O3SnTi (space group P-31m) by r2SCAN+rVV10 -> m*_DOS,e 6.91 m_0, lightest principal electron mass 2.76 m_0, heaviest principal electron mass 2.83 m_0, vertical energy gap from the conduction band edge to the next band up 0.18 eV, hole DOS mass 0.89 m_0, smallest principal effective mass of holes 0.44 m_0
Li2PtH6 (space group Fm-3m) by G0W0 from r2SCAN (with r2SCAN's spin-orbit coupling added) -> computed G0W0+SOC direct band gap 6.46 eV, lowest direct bandgap relative to the fundamental bandgap (one-shot GW with spin-orbit interaction) 1.53 eV
AsCsO2 (space group Cc) by DFT-HSE06 -> computed E_gap 4.16 eV
Cs2O (space group P-3m1) by r2SCAN+rVV10 -> cell volume per atom 32.4 Å³/atom [experiment: Cs2O (R-3m): volume 33.10 Å³/atom (diffraction)]
F2H2MgRb2 (space group I4/mmm) by DFT-r2SCAN -> cell volume per atom 16.5 Å³/atom
As3SeZr2 (space group P4mm) by PBEsol with the coupling to phonons -> electronic specific heat coefficient γ 3.97 mJ/(mol K²)
CsF6Sb (space group R-3) by DFT-r2SCAN -> ρ 4.23 g/cm3, energy relative to the most stable decomposition products -99 meV atom⁻¹, cohesive energy 3.86 eV per atom
CdS (space group Pm-3n) by DFT-r2SCAN -> effective mass of electrons 0.21 m_0 [experiment: CdS (phase not stated): electron mass 0.21 m_e (weighted average over directions)]
BaHg2Tl7 (space group P4/mmm) by r2SCAN+rVV10, for the best-conducting or the mean polarisation -> lowest plasmon energy for the most conductive or the average polarisation 9.69 eV
F2N3P2Rb (space group Fdd2), temperature: 300 by Boltzmann equation in PET-OMAD, on a structure that the potential relaxed and DFT didn't -> orientationally averaged κ_ph at T = 300 K from the BTE with MLIP force constants 2.02 W/m-K, lattice thermal conductivity along the most conductive direction at 300 K from the Boltzmann transport equation with a machine-learned potential 2.47 W/m-K, LTC in the most thermally resistive direction at 300 K from the phonon Boltzmann equation with MLIP force constants 1.46 W/m-K, highest-to-lowest directional ratio of lattice thermal conductivity κ_l at 300 K obtained by solving the BTE with a machine learning potential (MLP) 1.69, average isotopically pure lattice thermal conductivity at 300 K (BTE, machine-learning potential) 2.02 W/m-K, average phonon linewidth-to-frequency ratio at 300 K from the Boltzmann transport equation with a machine-learned interatomic potential 2.4 %
Ag3Hg2Ga3Se8 (space group P2) by r2SCAN+rVV10 -> effective mass of electrons 0.16 m_0
B3LaN4 (space group P-6m2) by DFT-r2SCAN (remark: without LO-TO splitting) -> highest Γ-point phonon frequency 1261 1/cm
AsO2Rb (space group Pbcm) by DFT-HSE06 -> computed direct band gap 5.14 eV
Na2LiRhSn4 (space group P4/mmm) by r2SCAN+rVV10 -> flat-surface solar absorptance 43 %, LSPR quality factor −ε′/ε″ (λ = 633 nm) 0.23, 633 nm reflectivity 59 %, visible light transmission (VLT) at 10 nm film thickness 27 %, reflectance contrast between polarisations at 633 nm 22 points, middle principal plasma frequency normalised by the highest 1
AuKSe (space group Pmma) by DFT-r2SCAN -> high-frequency relative permittivity 4.67
stannite Cu2MnS4Sn (space group I-42m) by DFT-HSE06 -> computed E_gap 1.36 eV [experiment: band gap 1.59 eV (stannite, direct)]
In2S2Br (space group C2/m) by r2SCAN, averaged at 300 K -> avg. m_h* 2.22 m_0
InLa6Zn (space group P4/mmm) by r2SCAN+rVV10 -> total magnetic moment per atom 0.00 μB per atom
CaHgLi (space group P-6m2) by DFT-r2SCAN -> cell volume per atom 25.2 Å³/atom
ordered CuSe0.5S0.5 (space group P3m1) by linear response in PBEsol -> electron-phonon coupling constant λ 0.62
Ca5O9 (space group R-3m) by DFT-HSE06 -> formation energy from the elements -2.04 eV per atom
Cs2PSbSi (space group P-1) by DD-r2SCANH with spin-orbit coupling -> computed E_gap 1.90 eV
Cs3F6Tl (space group P2_1/c) by DFT-r2SCAN -> static dielectric constant 8.1
Li3Pd2 (space group R-3m) by isotropic Eliashberg theory in r2SCAN -> r2SCAN-based critical temperature within the isotropic Migdal–Eliashberg formalism 0.0 K